Simulation summary

Crystal; Symmetry; Case; observed; Theory; Calculated band gap [eV]
ruthenium monosilicide (RuSi); P2_1/c; -; RuSi (P213): band gap 0.26 eV (electrical transport); r2SCAN+SOC; 0.00
Ba2TiNbO6; Fm-3m; -; -; HSE; 0.00
BeHf; Cmcm; -; -; GGA-PBEsol; 0.00
manganese fluorotitanate (MnTiF6); R-3; -; -; HSE; 3.99
SrCaS2; P4/mmm; +3% biaxial strain in the (001) plane; -; HSE; 3.46
In4PAs3; Pmm2; -; -; GGA-PBEsol; 0.00
ScBiSe2Cl2; Cm; -; -; DD-r2SCANH+SOC; 2.74
ZnPdAu6; I4/mmm; on the lattice of CdPdAu6; -; HSE; 0.00
Mg4Ag3In; P4/mmm; -; -; HSE; 0.00
CsAlSbH; R3m; -; -; B1WC; 2.51
TiRu2CN2; Cm; on the lattice of TiMo2CN2; -; r²SCAN; 0.00
CdZn2Te3; P3m1; -; -; RS-DDH; 1.68